Computed values

CaAlO(BO3) (P63, no. 173) / HSE / calculated energy band gap 6.0 eV
InSb10Te (P3m1, no. 156) / r2SCAN+rVV10 / theoretical density 6.59 g/cm³ / energy relative to competing phases 16 meV per atom / atomization energy per atom 2.82 eV atom⁻¹ / density of states at the Fermi level 0.23 per eV per atom
(BF3)(CF4)2(SeF4) (P1), (201) surface / r2SCAN+D4 / surface energy 0.1 J/m^2
orthorhombic nickel monosilicide (Pnma, no. 62) / r²SCAN / formation energy per atom -0.5 eV atom⁻¹ [expt.: formation enthalpy -86.3 kJ/mol]
ThOs2 (P63/mmc, no. 194) / r²SCAN / theoretical density 17.87 g/cm³ / energy relative to competing phases -50 meV per atom / atomization energy per atom 7.64 eV atom⁻¹ / density of states at the Fermi level 0.68 per eV per atom
ordered In0.5Ga0.5S (Pmn21, no. 31) / HSE / calculated energy band gap 2.5 eV
Co3RuB5 (I41/amd, no. 141) / r²SCAN / bulk modulus B0 313 GPa
Li2Sr4(O2)5 (C2/m) / r2SCANh / high-frequency dielectric constant 2.90 / lowest optical phonon frequency ω_opt(Γ) -153 cm-1 / highest zone-centre vibrational frequency including the LO shift 962 cm-1